Simulation summary

As measured, SnS (Fm-3m) has a volume of 24.39 Å³/atom (diffraction).
Task: estimate the r2SCAN result for rock-salt SnS (Fm-3m, cubic).
Answer: V/N 24.5 Å^3/atom

Task: estimate the r2SCAN+rVV10 result for ordered Sc2Al0.5In0.5Si2 (P4/m, tetragonal).
Answer: V/N 17.9 Å^3/atom

Task: estimate the PET-OMAD-S (machine-learned potential) result for Au6ZnGa (P-6m2, hexagonal).
Answer: V/N 16.4 Å^3/atom

Task: estimate the rVV10 result for CH4N2S (P21212, orthorhombic).
Answer: V/N 10.7 Å^3/atom

Task: estimate the PET-OMat-S+D3(BJ) (machine-learned potential) result for Na4K2I5Cl (C2/m).
Answer: V/N 33.7 Å^3/atom

Q: What does rev-vdW-DF2 give for ZrTiSe3Te (Cm) (-2% biaxial strain in the (100) plane)?
A: The V/N is 24.0 Å^3/atom.

Q: What does r2SCAN give for Ag2CuIn4 (C2/m, monoclinic) (under 1 GPa)?
A: The V/N is 20.9 Å^3/atom.

Q: What does CHGNet 0.3.0 (machine-learned potential) give for ordered Pb2CdSe1.5Te1.5 (Cm, monoclinic) (under 1.5 GPa)?
A: The V/N is 29.5 Å^3/atom.